DFT (LDA) run on 3C-SiC [F-43m], (110) surface, 7.7 Å film, hydrogen-capped finished: theoretical smallest direct gap = 2.115 eV; vs experimental value: bulk SiC (cubic, F-43m): smallest direct gap = 6.0 eV (300 K)
DFT-PBEsol run on InGaAl2O6 [R3], neutral O vacancy (3-fold site), 40-atom cell finished: average outward displacement of the defect's nearest neighbors = -0.050 Å, largest displacement magnitude among host-lattice atoms = 0.379 Å
PBE+D3(BJ) run on α-tellurium monoiodide finished: unit-cell parameter a = 7.983 Å, b lattice parameter = 8.164 Å, c = 9.814 Å, crystal density = 5.630 g/cm^3, average nearest-neighbor distance ⟨dNN⟩ = 2.897 Å, mean interlayer spacing ⟨d⟩ = 7.495 Å; vs experimental value: a = 8.201, b = 9.952, c = 7.995 Å (diffraction, on the paper's own axes), density = 5.49 g/cm³ (α, single crystal)
PBE+D3(BJ) run on HfZrNbS6 [Cm], sheet, 2 layers finished: average nearest-neighbor distance ⟨dNN⟩ = 2.503 Å, vertical distance between the top and bottom atoms = 8.767 Å, mean interlayer spacing ⟨d⟩ = 5.746 Å
PBE+D3(BJ) run on W3MoSe4Te2S2 [Pm] finished: volume = 20.2 Å³ per atom
PBE+D3(BJ) run on Sb2Se3 [Pnma], sheet, 2 layers finished: theoretical electronic band gap = 0.73 eV; vs experimental value: bulk Sb2Se3 (orthorhombic, Pnma): band gap = 1.2 eV (0 K, approximate)
DFT-PBE run on (11-20)-oriented gallium selenide surface [No. 194], 7.7-Å-thick slab (remark: doubtful: the cells may differ in a second way, such as a distortion that only some of them made, so their differences needn't come from the stated change) finished: surface energy γ = 0.08 J m⁻²
DFT-r2SCAN run on (100)-oriented Ru2LaSi2 surface [No. 139], 6.3-Å-thick slab finished: E_vac − EF = 4.11 eV
DFT-PBE run on ordered Mg0.75Zn0.25O [No. 221] finished: theoretical electronic band gap = 2.12 eV
rev-vdW-DF2 run on AlPS4 [I222], I substituting for S, 4.17% I finished: unit-cell parameter a = 5.674 Å, b lattice parameter = 5.732 Å, c = 9.244 Å, average nearest-neighbor distance at the 2-coordinate dopant site = 2.791 Å, change in cell volume per atom = 3.779 %
DFT-PBEsol run on SnHfGeSiO8 [No. 44] finished: orientationally averaged effective hole mass (harmonic average) = 1.569 m0, modulus of rigidity (Hill average) = 99.66 GPa, isotropic Young's modulus in the Voigt–Reuss–Hill (VRH) scheme = 259.1 GPa, highest zone-center phonon frequency of the computed cell = 852.2 cm-1
DFT-PBEsol run on AlGaO3 [No. 155] finished: highest zone-center phonon frequency of the computed cell = 699.7 cm-1
DFT-PBE run on Hf2Ge [No. 140] finished: mean density of states in a window of roughly ±0.4 eV centred on EF = 0.454 states/eV per atom
MACE-MPA-0 (machine-learned potential) run on (100)-oriented NiCoB2 surface [No. 31], 8.9-Å-thick slab finished: surface energy γ = 2.64 J m⁻²
DFT-PBE run on (11-20)-oriented Si2CGe surface [No. 156], 5.2-Å-thick slab finished: E_vac − EF = 4.93 eV
TPSS run on Si3C [No. 166], neutral missing Si atom (next to 3 C), supercell of 32 atoms, under silicon-rich conditions (remark: doubtful: it includes the strain energy of another functional's geometry) finished: formation energy E_f = 3.27 eV
LAK run on OsZrP [No. 157], Se dopant on a P site (next to 6 Os and 3 Zr), 1 out of 9 (remark: doubtful: it includes the strain energy of another functional's geometry) finished: ΔE_sub = 2.01 eV
SevenNet-l3i5 (machine-learned potential) run on TiHfPb2O6 [No. 87] finished: enthalpy of formation = -2.42 eV/atom
DFT-PBE run on (10-11)-oriented indium surface [No. 166], 8.6-Å-thick slab finished: mean density of states in a window of roughly ±0.2 eV centred on EF = 0.497 states/eV per atom
RPBE run on (001)-oriented Fe3Mn2 surface [No. 69], 9.9-Å-thick slab finished: E_vac − EF = 4.47 eV
RPBE run on Co4MoV3Si4 [No. 215], Ga dopant on a Si site (site 2 of 2), doped with 25% gallium finished: mean density of states in a window of roughly ±0.4 eV centred on EF = 0.085 states/eV per atom
DFT (LDA) run on WSSe [No. 8], freestanding sheet, 2 ML (remark: doubtful) finished: electron affinity χ = 4.11 eV
WC run on (11-20)-oriented manganese bismuth surface [No. 194], 4.2-Å-thick slab finished: mean density of states in a window of roughly ±0.2 eV centred on EF = 0.657 states/eV per atom, spin polarization near EF = 3.77 %, largest local spin magnetic moment μ_spin = 3.665 μB
PET-MAD-S 1.6 (machine-learned potential) run on Cd6S5Te [No. 1] finished: volume = 26.8 Å³ per atom
DFT-PBEsol run on Ga2Li3 [No. 166], Al dopant on a Ga site, 1 out of 14 finished: ΔE_sub = 0.36 eV
PBE0@PBE run on ordered Si0.5Sn0.5O2 [No. 65] finished: theoretical electronic band gap = 4.38 eV
SevenNet-0 (machine-learned potential) run on Ba2SrCaZr4O12 [I4/mmm] finished: volume = 15.0 Å³ per atom
MACE-MPA-0 (machine-learned potential) run on Ti2CN [No. 123], Sn dopant on a Ti site (next to 4 C and 2 N), 1 out of 16 finished: ΔE_sub = 5.91 eV
SCAN run on (001)-oriented rock-salt rubidium fluoride surface, 11.5-Å-thick slab finished: ionization energy = 6.05 eV
MS2 run on (010)-oriented calcium plumbate surface [No. 55], 14.6-Å-thick slab finished: theoretical electronic band gap = 1.76 eV; vs experimental value: bulk Ca2PbO4 (orthorhombic, Pbam): band gap = 2.94 eV (powder)
PW91 run on (110)-oriented MgAgAs-type hafnium nickel tin surface, 6.5-Å-thick slab finished: theoretical electronic band gap = 0.00 eV; vs experimental value: HfNiSn (F-43m): band gap = 0.49 eV (roughly, above 200 K, from the activation of conduction, on a single crystal)
rSCAN run on (11-20)-oriented InBP2 surface [No. 160], 7.4-Å-thick slab finished: ionization energy = 5.22 eV